GGA-PBEsol run on Pb3WS4Se4 (R3m) finished: V/N = 30.0 Å3/atom
SevenNet-0 (machine-learned potential) run on T′-type La-326, +2.4% biaxial strain in the (001) plane finished: V/N = 14.5 Å3/atom [measured: unstrained La3Ni2O6 (I4/mmm): volume = 13.83 Å³/atom (298 K, diffraction)]